When La2Ir2Be (space group C2/c) is calculated with DFT (r2SCAN), the magnetic moment is 0.00 μB/atom.
We ran DFT (r2SCAN) on GeW$_{2}$O$_{8}$ (111) (space group #13) and found that its surface energy is 0.46 J/m2.
When LaBiO$_{4}$ (010) (space group #15) is calculated with DFT (r2SCAN), the surface energy is 0.83 J/m2.
We ran RPBE on NbPd$_{6}$Al (space group #123) and found that its adsorption energy of H less that of S by RPBE is 1.60 eV.
We ran r²SCAN+rVV10 on CsYZnSe$_{3}$ (space group #63) and found that its bulk modulus is 29 GPa.
When Y$_{2}$Cu$_{16}$Al (space group #160) is calculated with DFT (r2SCAN), the shear modulus is 44 GPa and the Young's modulus is 118 GPa.
When MgBeO2 (space group I-42d) is calculated with hybrid DFT (HSE06), the theoretical band gap is 6.51 eV.
We ran hybrid DFT (HSE06) on Ba2TiO4 (space group I4/mmm) and found that its volume is 15.2 Å³/atom. When Ba2TiO4 (P21/c) is measured, the volume is 17.61 Å³/atom (diffraction).